Calculated properties

Crystal & Symmetry & System & Functional & Remark & Result & observed \\
\hline
wurtzite zinc selenide & P6$_3$mc & +1% [0001] uniaxial strain, lateral dimensions fixed & PBEsol & without LO-TO splitting & ω$_{max}$(Γ) 210 1/cm & unstrained ZnSe (zincblende, F-43m): highest zone-centre phonon = 207 cm⁻¹ (Raman scattering) \\
InGa2AlO6 & R3 & +1% biaxial strain in the (0001) plane & GW (G0W0@PBE) & - & calculated smallest valence-to-conduction band gap at the same k-point 3.951 eV & - \\
Al$_3$InP$_4$ & P$\bar{4}$3m & +1% uniaxial deformation along [001] & PBE & - & calculated smallest valence-to-conduction band gap at the same k-point 1.718 eV & - \\
Bi$_2$FeO$_6$Ti & Amm2 & - & RPBE & doubtful: it includes the strain energy of another functional's geometry & enthalpy of formation -1.56 eV per atom & - \\